Calculated properties

We ran DFT-PBEsol on monoclinic Mg₄ZnO₅ (1 0 0) (C2/m) (thickness t = 8.6 Å) and found that its surface energy γ is 3.08 J/m2.

We ran r2SCAN+D3(BJ) on a sheet of tetradymite-type Bi₂Te₂Se (R-3m) (thickness 1 layer) and found that its reciprocal of the direction-averaged inverse hole effective mass is 0.340 m0.

When a neutral Li vacancy (9-fold site) in Li3Bi (P63/mmc) (24-atom cell, Li-rich) is calculated with DFT-PBEsol, the energy of formation is 1.40 eV.

When TiZr2NbO8 (Pmmm) is calculated with DFT-PBE (remark: doubtful: the run may have ended in a false, metastable or unconverged electronic or spin state), the maximum spin magnetic moment on a single atom is 0.000 Bohr magnetons.

We ran DFT (LDA) on a sheet of alpha-GeSe (Pnma) (1 layer) and found that its computed E_g (direct) is 1.147 eV. When GeSe (Pnma) is measured, the smallest direct gap is 1.52 eV (nanostructure, 4 layers, diffuse reflectance).

When a sheet of alpha-GeS (thickness 1 layer) is calculated with rev-vdW-DF2 (remark: doubtful), the reciprocal of the direction-averaged inverse hole effective mass is 0.757 m0.

When a neutral antimony-site vacancy (VSb) in rhombohedral BiSbTe₃ (R3m) (35-atom supercell, referenced to the pure elements) is calculated with PET-OMat-S+D3(BJ) (machine-learned potential), the energy of formation is 1.34 eV.

When Ca2NH (P-3m1) is calculated with DFT-PBE, the lattice parameter along the a axis is 3.506 Å, the c is 6.167 Å, the ρ is 2.407 g/cm3, the avg. NN distance r_NN is 2.474 Å and the shortest interatomic distance d_min is 2.395 Å.

We ran DFT-PBEsol on chalcopyrite LiInSe2 (I-42d) and found that its volume per atom is 25.8 A^3/atom.

When rhombohedral Al₅N₂P₂As (R3m) is calculated with RPBE, the electronic density of states near the Fermi level (within about 0.2 eV) is 0.066 states/eV per atom.

When rock-salt SrO (Fm-3m) is calculated with DFT (LDA), the computed bandgap is 3.07 eV. In the lab, SrO (Fm-3m) shows a band gap of 6.0 eV.

We ran DFT-PBEsol on monoclinic Ga₅P₂As₃ (Cm) and found that its lattice parameter along the a axis is 6.820 Å, its lattice constant b is 3.940 Å and its c is 16.23 Å.

We ran r2SCAN0 on monoclinic Co₂NiCl₅Br (Cm) and found that its maximum spin magnetic moment on a single atom is 2.719 Bohr magnetons.

We ran optB88-vdW on a sheet of rhombohedral GeSb₂Te₄ (R3m) (thickness 1 layer) (remark: doubtful) and found that its ionization energy is 4.81 eV.

When CuPt-ordered InGaSb₂ (11-20) (thickness t = 4.5 Å) is calculated with DFT-PBE, the ionization energy is 4.84 eV.

When a neutral lithium interstitial (Liᵢ) in B1 YSb (32-atom cell, Y-rich growth conditions) is calculated with PET-OMAD-S (machine-learned potential), the energy of formation is 0.04 eV.

We ran MACE-MPA-0 (machine-learned potential) on tetragonal Hf₂ZrTiO₈ (P-42m) and found that its formation energy from the elements is -3.51 eV/atom.

When trigonal Sn₃SeTe₂ (10-10) (P-3m1) (thickness t = 15.1 Å) is calculated with PET-OMAD-S (machine-learned potential), the surface energy γ is 0.40 J/m2.

When a tellurium substitutional on phosphorus (TeP) in cubic Ir₂P (Fm-3m) (1 of 8 replaced) is calculated with RPBE (remark: doubtful: it includes the strain energy of another functional's geometry), the substitutional energy is 3.51 eV.

We ran SevenNet-0 (machine-learned potential) on a neutral scandium-site vacancy (VSc) in trigonal ScAlN₂ (P3m1) (36-atom supercell, referenced to the pure elements) and found that its energy of formation is 8.56 eV.

We ran MACE-MPA-0 (machine-learned potential) on the (11-20) surface of MgScGaO4 (R3m) (8.2 Å film) and found that its surface energy γ is 1.10 J/m2.

We ran WC on rhombohedral In₃Al₂P₃As₂ (11-20) (R3m) (thickness t = 6.2 Å) (remark: doubtful: it includes the strain energy of another functional's geometry) and found that its surface energy γ is 0.76 J/m2.

When the (100) surface of Ti2Mo2CN (I-4m2) (8.4 Å film) is calculated with PET-OMAD-S (machine-learned potential), the surface energy γ is 2.08 J/m2.

We ran HSE06@PBE on a sheet of Hf2ZrSSe5 (Cm) (1 layer) and found that its computed bandgap is 1.50 eV.